DFT results

Calculations on BaGeF6 in Fm-3m (on the lattice of BaSnF6) with HSE06 yield a theoretical Eg^dir of 8.162 eV. In experiments on unstrained PbO (P4/nmm), the smallest direct gap is 2.84 eV (300 K, optical absorption). Calculations on cubic lead oxide (PbO) in P213 (using the SnO cell parameters) with HSE06 yield a theoretical Eg^dir of 2.994 eV. Calculations on Li2AuBr in Fm-3m with HSEsol yield a theoretical Eg^dir of 0.532 eV and a harmonic average of the effective mass of holes over crystal directions of 0.131 m₀. With GGA-PBEsol, we obtain for tetragonal magnesium cadmium mercury sulfide (MgCd2HgS4) in I-42m a theoretical Eg^dir of 1.124 eV.